Calculated properties

Calculations on ZnPbTe2 (P-4m2) with WC (remark: doubtful: it includes the strain energy of another functional's geometry) yield a formation energy per atom of -0.19 eV atom⁻¹.

With DFT (r2SCAN), we obtain for SnHf2N (R3m) a density of states within about 0.2 eV of the Fermi energy of 0.345 states/eV per atom, a Fermi velocity averaged over the Fermi surface of 6.891 10⁵ m/s, an orientationally averaged unscreened plasma frequency of 5.309 eV, an intraband plasma frequency ωp (E ∥ ab) of 6.084 eV, a free-carrier plasma energy in the c direction of 3.245 eV and a (ρλ)_avg over directions of 13.12 10⁻¹⁶ Ω m².

Calculations on Sn2Tl2S3 (C2/m) with PET-MAD-S 1.6 (machine-learned potential) yield a bulk modulus B of 25 GPa.

With rVV10, we obtain for AlInSe3 (C2/m) a theoretical minimum direct band gap of 0.450 eV.

Calculations on Al2O3 (R3m) (+3% biaxial strain in the (0001) plane) with rigid-ion Morse (force field) yield a cell volume per atom of 9.1 Å³/atom. In experiments on unstrained Al2O3 (R-3c), the volume is 8.47 Å³/atom (diffraction).

Calculations on Cr3WSb8 (P422) (-3.6% biaxial strain in the (110) plane, other dimensions held) with r2SCAN+rVV10 yield a net spin moment of 0.64 μ_B/atom.

Calculations on AlHgSI (P3m1) with PET-MAD-S 1.6+D3(BJ) (machine-learned potential) yield a bulk modulus B of 24 GPa.

With DFT (r2SCAN), we obtain for PtCaN (P42/mmc) (+1.5% biaxial strain parallel to (110)) a density of states within about 0.2 eV of the Fermi energy of 0.283 states/eV per atom, a strain energy Es of 2.622 meV/atom and an average in-plane stress (tensile positive) of 1.647 GPa.

With BLYP, we obtain for Pt2Ti (I4/mmm) a formation energy per atom of -0.88 eV atom⁻¹.

Calculations on tetragonal GaAgS2 (+3% biaxial strain parallel to (110)) with DFT-LDA yield a frequency of the lowest Γ-point optical mode (negative values denote imaginary frequencies) of 39.97 cm^-1.

Calculations on Zn4HgTe5 (Imm2) with DFT (r2SCAN) yield a formation energy per atom of -0.48 eV atom⁻¹.

With AM05, we obtain for GaMoSb (I4mm) a theoretical E_gap of 0.00 eV.

With hybrid DFT (HSE06), we obtain for Ca3PBr3 (Pm-3m) a theoretical minimum direct band gap of 2.498 eV.

With PET-OMat-S (machine-learned potential), we obtain for Ge3Si11 (R3m) (+1.6% uniaxial strain along [1-100]) a strain energy Es of 2.422 meV/atom and a σ (uniaxial, tension positive) of 2.323 GPa.

Calculations on Au2Ag2TeSe (Cmm2) with vdW-DF3-opt1 yield a formation energy per atom of 0.02 eV atom⁻¹.

With MS0, we obtain for CuRu3Ti4 (Pmmm) (remark: doubtful: it includes the strain energy of another functional's geometry) a formation energy per atom of -0.67 eV atom⁻¹.

With DFT (r2SCAN), we obtain for PbSn3Co2 (Fmm2) (at a pressure of 8 GPa) a frequency of the lowest Γ-point optical mode (negative values denote imaginary frequencies) of 102.9 cm^-1.

With MS0, we obtain for Al3BN4 (P-43m) (under biaxial strain of +1% in the (110) plane, other dimensions fixed) a strain energy Es of 2.948 meV/atom and an average in-plane stress (tensile positive) of 5.782 GPa.

Calculations on Al5PBi2Sb2 (Imm2) with TPSS yield a hole conductivity effective mass (directional harmonic mean) of 0.138 m_e.

With DFT (r2SCAN), we obtain for Sn4SSe2Te (P4mm) a formation energy per atom of -0.34 eV atom⁻¹.

With PET-OMat-S (machine-learned potential), we obtain for B3Al2N3P2 (R3m) a frequency of the lowest Γ-point optical mode (negative values denote imaginary frequencies) of 63.87 cm^-1.

With DFT (PBEsol), we obtain for InCuZr (P63mc) a bulk modulus B of 114 GPa.

With MS1, we obtain for AuRb3Br2 (I4/mmm) a cell volume per atom of 43.8 Å³/atom.

With DFT (r2SCAN), we obtain for Al2SrSb2 (R-3m) a lattice constant a of 4.380 Å, a c of 27.27 Å, a mass density of 4.236 g/cc and an avg. NN distance rNN of 2.788 Å.

Calculations on CuAl2Mo (P4/mmm) with DFT (PBEsol) (remark: without LO-TO splitting) yield a highest-frequency Γ mode without LO–TO splitting of 306 cm^-1.

With PET-MAD-S 1.6 (machine-learned potential), we obtain for Ag2LuYSr2Se6 (Cm) a formation energy per atom of -1.73 eV atom⁻¹.

Calculations on Mg7S3SeTe3 (R3m) with DFT (PBEsol) yield a hole conductivity effective mass (directional harmonic mean) of 0.489 m_e.

With DFT (PBEsol), we obtain for Zn2Ti3ZrN2 (Pm) a theoretical E_gap of 0.00 eV.

With DFT (r2SCAN), we obtain for TlGaSrS4 (P4/nbm) a low-frequency dielectric constant of 14.3.

Calculations on Sn5Ge4Si (Imm2) (at a pressure of 2 GPa) with BLYP yield a density of states within about 0.2 eV of the Fermi energy of 0.113 states/eV per atom.

With r2SCAN+SOC, we obtain for AuCa (Cmcm) a density of states within about 0.2 eV of the Fermi energy of 0.589 states/eV per atom and a Fermi velocity averaged over the Fermi surface of 5.074 10⁵ m/s.

Calculations on In5P2Sb3 (I-4m2) with PET-OMat-S+D3(BJ) (machine-learned potential) yield a single-crystal elastic constant C44 of 29.73 GPa, a νH of 0.297, a Vickers hardness predicted by an empirical model of 3.461 GPa, a polycrystalline longitudinal elastic wave velocity vl of 3.853 km/s, a transverse elastic wave velocity in the polycrystal of 2.069 km/s and a θD from elastic constants of 218.8 K.